Computed values

Mg2CdWO6 in R3, no. 146
functional: HSE06
mean atomic volume: 11.4 Å³ per atom

Y2InSe in R-3m, no. 166
functional: r2SCAN+rVV10
mean atomic volume: 26.4 Å³ per atom

K8Li8Pb7SiF48 in P312, no. 149
functional: PBE0
mean atomic volume: 16.4 Å³ per atom

HfTi2O6 in Pbcn, no. 60
functional: r2SCAN
mean atomic volume: 10.5 Å³ per atom

MnFe4SiB2 in I4/mcm, no. 140
functional: r2SCAN
mean atomic volume: 9.9 Å³ per atom

TaFe in R-3m
functional: r2SCAN
mean atomic volume: 14.6 Å³ per atom

Pt4Cu3 in R-3m, no. 166
functional: r2SCAN+rVV10
mean atomic volume: 13.7 Å³ per atom

caesium hexachlorogermanate (Cs2GeCl6) in Fm-3m, no. 225
functional: r2SCAN
mean atomic volume: 30.7 Å³ per atom
observed: volume 29.56 Å³/atom (diffraction)